First-principles data

Al in Im-3m by SCAN -> average volume per atom 16.7 Å³ per atom; vs measured: Al (Fm-3m): volume = 16.41 Å³/atom (diffraction)